Calculated properties

## Li2Pt3B (P4332), (001) surface, 6.8 Å film
PBEsol results
DOS near EF (about ±0.2 eV): 0.333 states/eV per atom

## hexagonal Na3Sb (0001) surface, 14.2 Å thin film
PBEsol results
conduction band minimum below the vacuum level: 2.3 eV
expt.: Na3Sb (P63/mmc): electron affinity = 2.1 eV

## Mo (110) surface, 11.2 Å thin film
PBE results
mean NN distance: 2.663 Å
slab thickness between the outermost nuclei: 8.733 Å
minimum interatomic distance: 2.645 Å

## Na2O3Te (P-3)
PBEsol results
mean atomic volume: 15 Å^3/atom
expt.: Na2O3Te (P21/c): volume = 14.67 Å³/atom (diffraction)